Computed values

Compound & Symmetry & System & Theory & Remark & Result & experimental value \\
\hline
(110) antifluorite disodium selenide surface & Fm-3m & 9.7 Å film & DFT (r2SCAN) & - & ionisation energy 4.79 eV & - \\
chalcopyrite copper indium selenide & I-42d & cadmium-for-indium substitution (CdIn), 12.5% Cd & DFT-PBEsol & - & lattice parameter a 5.745 Å; c-axis length 11.65 Å; mean dopant-site bond length (CN = 4) 2.619 Å; ΔV_atom/V_atom -0.284 % & - \\
(110) L10 CoPt surface & P4/mmm & 7.6 Å film & DFT (r2SCAN) & - & WF 5.03 eV & - \\
FeBi2Se4 & R-3m & sheet, 2 layers & DFT (LDA) & - & magnetization M 0.57 μB per atom & - \\
GeTiO4 & F-43m & neutral Ge vacancy, 24-atom cell, from the pure elements & SevenNet-l3i5 (machine-learned potential) & - & ΔE_f 12.33 eV & - \\
(001) NaCl-type sodium hydride surface & - & 7.2 Å film & DFT-PBEsol & - & surface energy σ 0.23 J/m^2 & - \\
(100) α-ThSi2-type lanthanum disilicide surface & - & 8.5 Å film & DFT-PBEsol & - & surface energy σ 1.18 J/m^2 & - \\
(010) LaAsTe surface & Pnma & 4.1 Å film & DFT (r2SCAN) & - & average nearest-neighbor distance ⟨d_NN⟩ 2.776 Å; z_max − z_min of the slab's atomic positions 3.368 Å; min. internuclear distance 2.298 Å & - \\
AlGa3C2O2 & Pm & - & revPBE+D3 & doubtful: it includes the strain energy of another functional's geometry & enthalpy of formation -0.57 eV/atom & - \\
ordered Ge0.25Si0.75 & R-3m & antimony-for-germanium substitution (SbGe), 1 in 8 & GFN1-xTB (tight binding) & - & calculated largest gap near E_F 0.233 eV; calculated energy gap between occupied and unoccupied states 0.000 eV & - \\
CrI2Cl & - & atomically thin sheet & MACE-MPA-0 (machine-learned potential) & doubtful: the cell and its end members may not have kept one structure & enthalpy of mixing from the two-dimensional end members CrCl3 and CrI3 of the same structure type 23.96 meV/atom & - \\
calcium difluoride (CaF2) & Fm-3m & neutral oxygen interstitial (O(i)), 24-atom cell & revPBE & - & calculated energy gap between occupied and unoccupied states 3.160 eV & - \\
(110) MoRu surface & Pm-3m & 8.8 Å film & r²SCAN+D3(BJ)-ATM & - & WF 4.66 eV & - \\
BiPO4 & Cmcm & (001) surface, 14.4 Å film & SCAN & doubtful: it includes the strain energy of another functional's geometry & surface energy σ 0.42 J/m^2 & - \\
TiNiGe2 & Pmn21 & - & PET-OMat-S (machine-learned potential) & - & arithmetic mean of the Voigt and Reuss shear moduli 31.96 GPa; Young's modulus (Voigt–Reuss–Hill average) 87.50 GPa & - \\
rock-salt ZrN & Fm-3m & - & DFT (LDA) & - & atomic volume 11.6 Å3/atom & volume = 11.99 Å³/atom (diffraction) \\
(010) ordered Sn0.5Ge0.5Te surface & Cm & 10.7 Å film & HSE06@PBE & - & ionisation energy 4.93 eV & - \\
ThPd4Al8 & C2/m & neutral aluminum monovacancy (VAl) (10-fold site), 26-atom cell, from the pure elements & DFT-PBEsol & - & ΔE_f 1.72 eV & - \\
SnSiC2 & P3m1 & - & PBE0@PBE & - & calculated E_gap 2.55 eV & - \\
InGaPAs & Pmm2 & - & DFT (LDA) & - & arithmetic mean of the Voigt and Reuss shear moduli 38.68 GPa; Young's modulus (Voigt–Reuss–Hill average) 98.44 GPa; Hill-averaged Poisson ratio 0.272; v_L (polycrystal) 4.907 km/s; polycrystalline transverse sound velocity 2.744 km/s; Debye temperature from elastic constants 317.6 K & - \\
(11-20) InGaNSb surface & P3m1 & 5.8 Å film & DFT-PBEsol & - & WF 4.66 eV & - \\
aluminium arsenide (AlAs) & - & (110) slab, 6.1 Å film & DFT-PBE & - & calculated E_gap 0.34 eV & bulk AlAs (F-43m): band gap = 2.23 eV \\
SnSi3 & P3m1 & - & CHGNet 0.3.0 (machine-learned potential) & - & atomic volume 23.8 Å3/atom & - \\
(001) rock-salt lanthanum monoselenide surface & - & 9.2 Å film & DFT-PBE & - & density of states within about 0.2 eV of the Fermi energy 0.454 states/eV per atom & - \\
AuCu2Al & Pmmm & - & DFT-PBEsol & without LO-TO splitting & maximum zone-center phonon frequency (no LO-TO splitting) 285 1/cm & - \\
TaMoTe4 & P-6m2 & - & r²SCAN+rVV10 & doubtful: the average over energy may be far from the value at the Fermi level itself, and can even change the other way & density of states within about 0.4 eV of the Fermi energy 0.405 states/eV per atom & - \\
In2AlSb2As & P3m1 & (11-20) surface, 6.6 Å film & DFT-PBEsol & - & average nearest-neighbor distance ⟨d_NN⟩ 2.639 Å; z_max − z_min of the slab's atomic positions 5.241 Å; min. internuclear distance 2.423 Å & - \\
PdPtTe2 & R3m & arsenic-for-tellurium substitution (AsTe) (next to 3 Pt), 7.14% As & rev-vdW-DF2 & - & density of states within about 0.4 eV of the Fermi energy 0.491 states/eV per atom & - \\
(11-20) BaCuP surface & P6_3/mmc & 8.2 Å film & DFT (LDA) & - & electron affinity χ 2.84 eV & - \\
tetradymite-type Sb2SeTe2 & - & atomically thin sheet, 1 layer & r²SCAN+D3(BJ) & - & ionisation energy 5.02 eV & - \\
(110) beta-gallium mononitride surface & - & 11.3 Å film & PBEsol+D3(BJ) & - & calculated minimum direct band gap 1.471 eV & bulk GaN (zincblende, F-43m): band gap = 3.3 eV (0 K, direct) \\
(001) CrB-type vanadium monoboride surface & Cmcm & 7.4 Å film & DFT-PBEsol & - & density of states within about 0.2 eV of the Fermi energy 0.430 states/eV per atom & - \\